[HSE06] InAl2N3 [Imm2, #44], +1% equibiaxial strain in (010): calculated smallest direct gap = 2.978 eV
[HSE06] beta-CdP2 [P43212]: calculated smallest direct gap = 2.316 eV [observed: band gap = 2.02 eV (single crystal, 293 K)]
[HSE06] ZnCd4S2Se3 [R3m, #160], -1% equibiaxial strain in (0001): calculated smallest direct gap = 1.526 eV, energy relative to the unstrained cell = 1.543 meV/atom, mean in-plane stress, positive in tension = -0.944 GPa
[r²SCAN] BiIn2SbTe6 [Pm, #6]: calculated smallest direct gap = 0.449 eV
[HSE06] Al4PAs2Sb [R3m, #160], +1% [0001] uniaxial strain: calculated smallest direct gap = 1.347 eV
[r²SCAN0] Na4Sn2Se3STe2 [P1, #1]: calculated smallest direct gap = 3.450 eV
[LC-ωPBE] Se [C2/m, #12]: calculated smallest direct gap = 5.420 eV [observed: Se (P3221): smallest direct gap = 1.95 eV (at an unstated temperature)]
[HSE06] Sr3PBr3 [Pm-3m, #221]: calculated smallest direct gap = 2.321 eV
[HSE06] Ga2BP3 [Cmc21], +1.5% uniaxial strain along [010], other dimensions held: calculated smallest direct gap = 2.106 eV
[LDA] Ba2Sr2AsSbBr2 [P2/m]: calculated smallest direct gap = 0.856 eV
[LC-ωPBE] Cd2Hg2ZnSe5 [Cm, #8], -1.5% equibiaxial strain in (001): calculated smallest direct gap = 5.347 eV, energy relative to the unstrained cell = 2.872 meV/atom, mean in-plane stress, positive in tension = -1.146 GPa
[PBEsol] In5Al3P8 [Cm, #8]: calculated smallest direct gap = 1.309 eV
[r²SCAN0] ScIn3Se6 [R3m, #160]: calculated smallest direct gap = 2.264 eV
[SOGGA11-X] CoBr3 [C2/m, #12]: calculated smallest direct gap = 4.565 eV
[LAK] Cs2SrZnBi2 [P-4m2, #115]: calculated smallest direct gap = 0.351 eV
[PBEsol] KNaTl2I4 [P2/m, #10]: calculated smallest direct gap = 2.616 eV
[HSE06] Rb2RuO2Cl4 [I4/mmm]: calculated smallest direct gap = 3.122 eV
[HSE06+D3(BJ)] NbOClBr2 [C2, #5], -2.4% strain along the [100] axis, no transverse cell relaxation: calculated smallest direct gap = 3.193 eV, energy relative to the unstrained cell = 1.263 meV/atom, uniaxial stress, positive in tension = -0.737 GPa
[HSE06] RbNaAsH [P3m1, #156]: calculated smallest direct gap = 1.746 eV
[DD-r²SCANH+SOC] ZnIn4P4Se [R3m, #160]: calculated smallest direct gap = 1.448 eV
[M05-2X] RaSr2Se3 [P-3m1, #164], +1% equibiaxial strain in (11-20): calculated smallest direct gap = 5.589 eV
[r²SCAN0] orthorhombic SiSe2 [Ibam], at 0.5 GPa: calculated smallest direct gap = 3.796 eV
[r²SCAN] Al8P7As [P3m1]: calculated smallest direct gap = 2.548 eV
[HSEsol] Ga4B2N4AsP [Cm, #8]: calculated smallest direct gap = 1.927 eV
[HISS] HgGa4P4Te [R3m, #160]: calculated smallest direct gap = 0.760 eV
[HISS+SOC] ZnSiPSb [Cc, #9]: calculated smallest direct gap = 1.628 eV
[sX-LDA] Ga2PAs [P21/m, #11]: calculated smallest direct gap = 0.749 eV [observed: GaP0.5As0.5 (alloy, F-43m): smallest direct gap = 2.04 eV (polycrystal, 1e+17 carriers per cm³, 300 K, electroreflectance)]
[LDA] TeSe2 [C2/m], +2% uniaxial strain along [001], other dimensions held: calculated smallest direct gap = 0.481 eV
[HSE06] LiLaNCl [R3m, #160]: calculated smallest direct gap = 3.462 eV
[LDA] Ga2Te3 [I41md, #109]: calculated smallest direct gap = 1.003 eV
[LDA] ScNbO4 [I41/a, #88]: calculated smallest direct gap = 3.625 eV [observed: ScNbO4 (P2/c): optical gap = 4.8 eV (from a fit with excitons, not a Tauc plot, at room temperature, by diffuse reflectance, on a powder)]
[HISS] LiAgTa2O6 [R3]: calculated smallest direct gap = 4.662 eV